First-principles data

[rev-vdW-DF2] Au2TaMg in I4/mmm: volume = 17.6 Å³/atom
[LDA] H3OI in R3m, on the lattice of H3OBr (remark: doubtful: it relaxed to a cell whose proportions differ from the given one's by over 8%; without LO-TO splitting): top optical phonon = 2764 cm-1
[PBEsol] Au4Sn3 in I4/mmm: energy of formation = -0.08 eV/atom
[r2SCAN] aluminum vanadate (AlVO4) in Cmcm (remark: without LO-TO splitting): top optical phonon = 990 cm-1
[r2SCAN+rVV10+SOC] InCsBr2 in R-3m: mean electron mass = 0.47 m_e
[r2SCAN] La2BaS4 in Fd-3m: energy of formation = -2.45 eV/atom
[PBEsol] In4GaP3As2 in R3m, +1.5% uniaxial strain along [11-20]: volume = 25.6 Å³/atom
[HSE06] FeCo2Si in Fm-3m, +0.75% biaxial strain in the (001) plane: density of states within about 0.2 eV of the Fermi level = 0.116 states/eV per atom, spin polarisation near the Fermi level = 100 %, largest spin moment on one atom = 3.316 μB, energy relative to the unstrained cell = 1.441 meV/atom, mean in-plane stress, positive in tension = 2.719 GPa; vs lab value: unstrained FeCo2Si (L2_1 full Heusler, Fm-3m): ordered moment = 2.6 μB (for Fe, 300 K, XMCD at L2)
[PET-MAD-S 1.6 (machine-learned potential)] Cu2TaTi in P2/m: lowest optical phonon at the zone centre (negative if imaginary) = 59.02 cm⁻¹
[MS-PBEl] AlAu2 in I4/mcm (remark: doubtful: it includes the strain energy of another functional's geometry): energy of formation = -0.34 eV/atom; vs lab value: AlAu2 (γ): formation enthalpy = -104.7 kJ/mol
[LDA] W3Ti2N5 in P-6m2: density of states within about 0.2 eV of the Fermi level = 0.313 states/eV per atom
[PBEsol] Cd4BeS5 in I-4, at 1 GPa: lowest optical phonon at the zone centre (negative if imaginary) = 61.51 cm⁻¹, mean electronic relative permittivity = 6.208, long-wavelength refractive index (mean over directions) = 2.491, birefringence (extraordinary less ordinary index) = 0.009